{"compound": "Al3Cu2Sr", "space_group": "Cmcm", "system": "neutral Sr-site vacancy (V_Sr), 24 atoms/cell", "method": "DFT (PBEsol)", "density of electronic states g(E) within roughly 0.4 eV on either side of the Fermi level [states/eV per atom]": 0.317}
{"compound": "Y2CuAl3", "space_group": "Cm", "system": "(010) surface, 8.9 Å film", "method": "HSE06 hybrid DFT", "remark": "doubtful", "density of electronic states g(E) within roughly 0.2 eV on either side of the Fermi level [states/eV per atom]": 0.437}
{"compound": "PtPd7W", "space_group": "Imm2", "method": "r2SCAN meta-GGA", "heat of formation [eV atom⁻¹]": -0.13}
{"compound": "GaNiPtSc", "space_group": "P-6m2", "system": "(11-20) facet, 4.1 Å slab", "method": "DFT (PBEsol)", "density of electronic states g(E) within roughly 0.2 eV on either side of the Fermi level [states/eV per atom]": 0.630}
{"compound": "In3MgCa4", "space_group": "R-3m", "system": "substitutional Sn on the In site (Sn_In) (14-fold site), substituted fraction x = 1/12", "method": "vdW-DF-cx", "density of electronic states g(E) within roughly 0.4 eV on either side of the Fermi level [states/eV per atom]": 0.470}
{"compound": "Cu3Ni2Mg", "space_group": "R-3m", "system": "(0001) facet, 12.5 Å slab", "method": "DFT-LDA", "remark": "doubtful: it includes the strain energy of another functional's geometry", "E_surf [J m⁻²]": 1.75}
{"compound": "ordered In0.2Al0.8P0.4As0.6", "space_group": "Cm", "system": "(0 1 0) facet, 4.0 Å slab", "method": "DFT-LDA", "EA [eV]": 3.82}
{"compound": "ordered Hf0.5Zr0.25Ti0.25S2", "space_group": "P3m1", "system": "neutral Zr-on-Hf antisite (Zr_Hf) (site 1 of 2), 36-site supercell, all Δμ = 0 relative to the elemental phases", "method": "MACE-MPA-0+D3(BJ) (machine-learned potential)", "defect formation energy [eV]": 0.22}
{"compound": "Mo2VO6", "space_group": "P42/mnm", "system": "neutral Mo vacancy, 36-atom cell", "method": "HSE06 hybrid DFT", "remark": "doubtful", "net magnetic moment of the simulation cell (spin only) [Bohr magnetons]": 4, "max. atomic spin moment m_s [Bohr magnetons]": 1.754}
{"compound": "Fe2RbTe3", "space_group": "Cmcm", "system": "neutral Rb-site vacancy (V_Rb), 24 atoms/cell", "method": "PBEsol+DMFT", "largest screened d-shell local moment in the paramagnetic phase [Bohr magnetons]": 1.601, "largest equal-time local magnetic moment of any d shell [Bohr magnetons]": 2.260}
{"compound": "rutile-type zirconium(IV) oxide", "space_group": "P4_2/mnm", "method": "r2SCAN meta-GGA", "cell volume per atom [Å³/atom]": 12.9, "measured": "ZrO2 (P21/c): volume = 11.73 Å³/atom (298 K, diffraction)"}
{"compound": "BiLaO3", "space_group": "R-3", "system": "neutral Bi-on-La antisite (Bi_La), 30-site supercell, all Δμ = 0 relative to the elemental phases", "method": "r2SCAN meta-GGA", "defect formation energy [eV]": 6.29}
{"compound": "CuRhCa3", "space_group": "Pmmn", "method": "PET-OMat-S (machine-learned potential)", "remark": "without LO-TO splitting", "ω_max(Γ) [cm-1]": 218}
{"compound": "TbIr2Ge2", "space_group": "P4/nmm", "method": "HSE06 hybrid DFT", "magnetic moment [μB/atom]": 1.24}
{"compound": "Al6Ni3Cu", "space_group": "Amm2", "method": "rev-vdW-DF2", "density of electronic states g(E) within roughly 0.4 eV on either side of the Fermi level [states/eV per atom]": 0.239}
{"compound": "uranium monoantimonide (USb)", "space_group": "Pm-3m", "system": "(1 1 0) facet, 15.6 Å slab", "method": "rVV10", "work function Φ [eV]": 4.03}
{"compound": "InCuSiO4", "space_group": "Imma", "system": "substitutional Ga on the Si site (Ga_Si), substituted fraction x = 1/6", "method": "SevenNet-0 (machine-learned potential)", "substitution energy E_sub [eV]": 2.47}
{"compound": "Sr6GeN2", "space_group": "C2/m", "system": "(010) surface, 5.3 Å film", "method": "r2SCAN+D3(BJ)", "density of electronic states g(E) within roughly 0.2 eV on either side of the Fermi level [states/eV per atom]": 0.418}
{"compound": "Ga2Rh2Ge", "space_group": "P-3m1", "method": "MACE-MPA-0 (machine-learned potential)", "second-order elastic constant C44 [GPa]": 49.62, "isotropic Poisson ratio (VRH)": 0.349, "longitudinal sound velocity v_l (polycrystalline) [km s⁻¹]": 4.875, "speed of sound (shear waves, polycrystal) [km s⁻¹]": 2.348, "Debye temperature from elastic wave velocities [K]": 311.4}
{"compound": "YCuZn", "space_group": "P-62m", "method": "HSE06 hybrid DFT", "density of electronic states g(E) within roughly 0.2 eV on either side of the Fermi level [states/eV per atom]": 0.540}
{"compound": "Ti4W", "space_group": "P21/m", "method": "DFT (PBEsol)", "bulk modulus K [GPa]": 138}
{"compound": "CdZn2Te3", "space_group": "P3m1", "system": "Br substituting for Te (site 1 of 6), 1 in 18", "method": "AK13", "calculated largest spacing between adjacent energy levels near the Fermi level [eV]": 1.582, "calculated E_gap (HOMO-LUMO) [eV]": 0.000}
{"compound": "Cu3Zr", "space_group": "P6_3/mmc", "method": "r2SCAN meta-GGA", "heat of formation [eV atom⁻¹]": -0.08}
{"compound": "La4H3FCl8", "space_group": "Imm2", "method": "r2SCAN+D3(BJ)", "formation energy referenced to the P63/mmc phases of LaHCl2 and LaFCl2 [meV per atom]": 2.892}